With r2SCAN, we obtain for MgHg2Se3 in No. 36 (remark: without LO-TO splitting) a maximum zone-center phonon frequency (no LO-TO splitting) of 279 cm⁻¹. Calculations on NaHgSb in No. 129 with r2SCAN yield an E_form of -0.3 eV/atom. With r2SCAN, we obtain for La2Ag3AuSi4 in No. 21 (remark: without LO-TO splitting) a maximum zone-center phonon frequency (no LO-TO splitting) of 425 cm⁻¹. Calculations on Hf2TiCN2 in I4/mmm with PBEsol yield an E_form of -1.6 eV/atom. Calculations on In2Ga4P3Bi3 in No. 156 with PBEsol yield an elastic stiffness constant C33 of 97.01 GPa, an elastic stiffness constant C44 of 19.45 GPa, a Poisson's ratio (Voigt–Reuss–Hill average) of 0.317, a polycrystalline longitudinal sound velocity of 3.600 km s⁻¹, an isotropic aggregate V_S of 1.865 km s⁻¹ and a Debye temperature (elastic) of 206.2 K. Calculations on NaLuTe2 in No. 166 with PBEsol yield an average electron effective mass of 0.41 m0. Calculations on VW in No. 227 (under biaxial strain of +0.75% in the (111) plane) with PET-OMat-S (machine-learned potential) yield a mean atomic volume of 15 Å³ per atom. With r2SCAN, we obtain for Si3C in No. 156 (under 10 GPa) a relative volume change of -7.232 %. Calculations on SiC in No. 156 ([11-20] axis strained uniaxially by -3%) with non-SCC DFTB (tight binding) (remark: without LO-TO splitting) yield a maximum zone-center phonon frequency (no LO-TO splitting) of 885 cm⁻¹. Measurements on unstrained SiC (3-layer polytype, F-43m) find a highest zone-centre phonon of 795 cm⁻¹ (Raman). Calculations on LaAuZnP2 in P3m1 with r2SCAN yield a frequency of the lowest Γ-point optical mode (negative values denote imaginary frequencies) of 53.83 cm⁻¹. With HSE06, we obtain for InAl4Sb5 in I-4m2 an isotropic aggregate V_S of 2.599 km s⁻¹ and a Debye temperature (elastic) of 275.6 K. With PBEsol, we obtain for Sb2Te5 in No. 43 (constrained to the As2Te5 lattice) a mean nearest-neighbor separation of 2.773 Å and a mean Sb-site bond distance (CN = 3) of 2.865 Å. Calculations on CsKLiBi in No. 160 with r2SCAN (remark: doubtful) yield a hole conductivity effective mass (directional harmonic mean) of 0.685 m0. With SG4, we obtain for Ta2WCN2 in Cm a density of electronic states g(E) within roughly 0.2 eV on either side of the Fermi level of 0.074 states/eV per atom. With r2SCAN, we obtain for ZrPd2In in No. 225 (remark: without LO-TO splitting) a maximum zone-center phonon frequency (no LO-TO splitting) of 166 cm⁻¹. Calculations on PbMgSnTe3 in No. 44 with PBEsol yield an E_form of -0.5 eV/atom.